Simulation summary

With r2SCAN meta-GGA, we obtain for V<sub>3</sub>Pb (space group P6<sub>3</sub>/mmc) a formation energy of 0.16 eV/atom.
Calculations on Mg<sub>4</sub>ReGa (space group F-43m) with GGA-PBE yield a formation energy of 0.62 eV/atom.
Measurements on TiAl (P4/mmm) find a formation enthalpy of -75 kJ/mol (298 K). Calculations on B2 TiAl (space group Pm-3m) with GGA-PBE yield a formation energy of -0.27 eV/atom.
With AM05, we obtain for K<sub>4</sub>AlTaCl<sub>12</sub> (space group R-3m) (remark: doubtful: it includes the strain energy of another functional's geometry) a formation energy of -1.76 eV/atom.
Calculations on InBN<sub>2</sub> (space group P-4m2) with revPBE yield a formation energy of 0.04 eV/atom.
Calculations on Fe<sub>3</sub>CoPd<sub>8</sub> (space group P2/m) with PET-OMat-S (machine-learned potential) yield a formation energy of -0.09 eV/atom.
Calculations on TaNbP<sub>2</sub> (space group Pc) (Pc site ordering, fraction of unlike pairs = 38%) with DFT-LDA (remark: doubtful: it includes the strain energy of another functional's geometry) yield a formation energy of -1.07 eV/atom.
Calculations on MgZn<sub>2</sub>S<sub>3</sub> (space group P3m1) with MACE-MPA-0 (machine-learned potential) yield a formation energy of -1.01 eV/atom.
Calculations on TaMoCo<sub>4</sub> (space group F-43m) with PBE+rVV10L (remark: doubtful: it includes the strain energy of another functional's geometry) yield a formation energy of -0.09 eV/atom.
With MACE-MPA-0 (machine-learned potential), we obtain for GeSiO<sub>3</sub> (space group Pm-3m) a formation energy of -1.82 eV/atom.
With GGA-PBEsol, we obtain for Cd<sub>3</sub>Mg<sub>4</sub>O<sub>7</sub> (space group Imm2) a formation energy of -1.94 eV/atom.
Calculations on TiYSc<sub>2</sub>O<sub>6</sub> (space group R32) with SCAN (remark: doubtful: it includes the strain energy of another functional's geometry) yield a formation energy of -3.54 eV/atom.
As measured, AlSb (F-43m) has a formation enthalpy of -50.4 kJ/mol (298 K, tabulated standard enthalpy). With PET-MAD-S 1.6 (machine-learned potential), we obtain for AlSb (space group F-43m) a formation energy of -0.26 eV/atom.
As measured, GeO2 (P3221) has a formation enthalpy of -550 kJ/mol (298 K, thermochemical tables). With PW91, we obtain for hexagonal GeO<sub>2</sub> (remark: doubtful: it includes the strain energy of another functional's geometry) a formation energy of -1.56 eV/atom.
Calculations on Cd5S3Se2 (space group R3m) with GGA-PBEsol yield a formation energy of -0.61 eV/atom.
Calculations on W<sub>2</sub>SeS<sub>6</sub>O<sub>3</sub> (space group Cmmm) with r2SCAN meta-GGA (remark: doubtful: it includes the strain energy of another functional's geometry) yield a formation energy of -0.31 eV/atom.